Crystal, Symmetry, System, Method, Remark, Mean atomic volume [A^3/atom], observed
Zn2Sn2P3As, C2, -, PET-MAD-S 1.6 (machine-learned potential), -, 23, -
NiAs-type palladium antimonide, -, at 4 GPa, SCAN, -, 20, PdSb (P63/mmc) at ambient pressure: volume = 20.10 Å³/atom (diffraction)
ruthenium cobalt nickel silicide RuCoNiSi6, Imm2, -, MACE-MPA-0 (machine-learned potential), -, 14, -
YGa2InN4, P2/m, -, r2SCAN, -, 12, -
SiC, R-3m, -, PBE, -, 11, SiC (R3m): volume = 10.36 Å³/atom (diffraction)
HfCoSi2, Pmma, -, SevenNet-l3i5 (machine-learned potential), -, 15, -
magnesium zinc oxide MgZn2O3, Cmc2_1, Cmc21 atomic arrangement with 44% mixed pairs, rigid-ion Morse (force field), -, 12, -
KHgAs, P63/mmc, -, PBEsol, -, 30, volume = 29.24 Å³/atom (diffraction)
silver scandium fluoride AgScF4, P4/mmm, at 4 GPa, PET-OMat-S (machine-learned potential), -, 17, -
scandium indium aluminum nitride ScInAl2N4, P-42m, -, PBE, -, 13, -
cadmium hydride CdH2, Fm-3m, -, SCAN, -, 11, -
Cd2Mn2SeTe3, P3m1, +1.5% uniaxial strain along [1-100], PBE, -, 26, -
zirconium titanate, P2_1/m, at 3 GPa, r2SCAN, doubtful: the cell's symmetry or starting geometry may have kept it from a lower structure, 11, -
TaSbO5, I4mm, at 8 GPa, r2SCAN, -, 17, -
lithium bismuthate, R-3, -, PBEsol, -, 12, -
intermetallic CoPd, P3m1, -, PET-OMat-S (machine-learned potential), -, 13, -
MoCrAs4, P2, -, PET-OMat-S (machine-learned potential), -, 18, -
In3NPAs, P3m1, (0001) in-plane biaxial strain of +4.5%, PET-OMAD-S (machine-learned potential), -, 24, -
Ba3CaSb2O, P4/mmm, -, PBE, -, 43, -
Hg3S2Se, P-3m1, -, PET-OMAD-S (machine-learned potential), -, 21, -
magnesium zinc oxide MgZnO2, Pmn2_1, (001) in-plane biaxial strain of -2%, PET-OMAD-S (machine-learned potential), -, 12, -
scandium tantalate, P-1, +1.5% uniaxial strain parallel to [100], PBEsol, -, 11, -
HfSiC2, P6_3mc, (0001) in-plane biaxial strain of +1.6%, PBE, -, 14, -
La-123 (La-123), -, +3% uniaxial strain parallel to [001], PET-OMAD-S (machine-learned potential), -, 14, -
In3GaN3As, P3m1, (11-20) in-plane biaxial strain of +2%, SevenNet-0 (machine-learned potential), doubtful: it relaxed to a cell whose proportions differ from the given one's by over 8%, 18, -
scandium indium gallium nitride Sc2In3GaN6, P4mm, +2.4% uniaxial strain parallel to [001], PET-OMAD-S (machine-learned potential), -, 12, -
Heusler FeCo2Ge, Fm-3m, -, LDA, -, 11, -
BaSrO2, Imma, P-1 order, rigid-ion Morse (force field), -, 19, -
CsCrP2Se7, C2, -0.5% uniaxial strain parallel to [100], PBE, -, 32, -
La2ScTiO6, P4/mmm, -, PET-OMat-S (machine-learned potential), -, 13, -
GeP2Se4, I-4m2, -, LDA, -, 20, -
lanthanum yttrium indium oxide LaYIn2O6, P3m1, at 3 GPa, CHGNet 0.3.0 (machine-learned potential), -, 14, -